Computed values

Ba2ZnS3 [Pnma] by r²SCAN => E_f -1.96 eV per atom
β-TaON by HSE06 => theoretical E_g^dir 3.40 eV, bandgap calculated with spin–orbit coupling (SOC) 3.16 eV, theoretical density 11.01 g/cm3, decomposition energy ΔE_d (compound minus competing phases) -38 meV atom⁻¹; vs measured: smallest direct gap = 2.67 eV (powder, optical), band gap = 2.5 eV
Cu2ZnSiTe2S2 [P1], temperature: 300 by Boltzmann equation in r2SCAN => isotropic average of the lattice thermal conductivity tensor at 300 K (Boltzmann transport, r2SCAN meta-GGA) 5.83 W/mK, κ_lat along the lowest-conductivity axis (T = 300 K, r²SCAN) 5.56 W/mK, κ_L anisotropy (max/min) at 300 K from the r²SCAN phonon BTE 1.10, average phonon broadening relative to mode frequency at 300 K from the BTE with the r2SCAN functional 2.19 %, wave-like tunneling fraction of the lattice thermal conductivity at 300 K from the Boltzmann transport equation with r2SCAN 1.23 %
KSrBP2O8 [Cc] by HSE06 => theoretical VBM–CBM gap 7.25 eV
ZrMnSi2 [Immm] by r²SCAN => total magnetic moment per atom 0.00 μB per atom
ordered Zr0.5Ti0.5Te2 [P2/m] by phonons alone in r2SCAN, at 300 K (remark: relaxed again to a volume 10% larger than its try's) => electron λ_mfp (300 K, r2SCAN) 4.3 nm
MgHgZn2S4 [I-42m] by r²SCAN => theoretical density 4.61 g/cm3, decomposition energy ΔE_d (compound minus competing phases) 31 meV atom⁻¹, atomisation energy per atom 3.06 eV per atom
MnNi2 [Cmmm] by r²SCAN => V/N 11.5 A^3/atom
NaGaO2 [Pna2_1] by HSE06 => theoretical E_g^dir 4.65 eV, theoretical density 3.91 g/cm3, decomposition energy ΔE_d (compound minus competing phases) -136 meV atom⁻¹; vs measured: density = 3.91 g/cm³ (β-NaFeO2 type)
defect chalcopyrite ZnAl2Te4 by G0W0@r2SCAN (with r2SCAN's spin-orbit coupling added) => theoretical G0W0+SOC direct band gap 2.77 eV, theoretical difference between the direct and fundamental band gaps (G0W0+SOC) 0.09 eV
AcAlO3 [Pm-3m] by r²SCAN => V/N 11.5 A^3/atom
Fe7GaAl4 [Cm] by r²SCAN => theoretical density 6.21 g/cm3, decomposition energy ΔE_d (compound minus competing phases) 61 meV atom⁻¹, atomisation energy per atom 4.31 eV per atom, DOS(E_F) 0.49 per eV per atom
B2 CoBe by r²SCAN => K_0 208 GPa
BiIn2Se3 [Immm] by r2SCAN+rVV10 => theoretical density 7.02 g/cm3, decomposition energy ΔE_d (compound minus competing phases) 121 meV atom⁻¹, atomisation energy per atom 3.11 eV per atom, DOS(E_F) 0.32 per eV per atom
CrP2O6 [C2/c] by r2SCAN+U => total magnetic moment per atom 0.00 μB per atom
wurtzite MgSe by HSE06 => lattice thermal conductivity along the most conductive direction at 300 K from the Boltzmann transport equation with HSE06 26.36 W/mK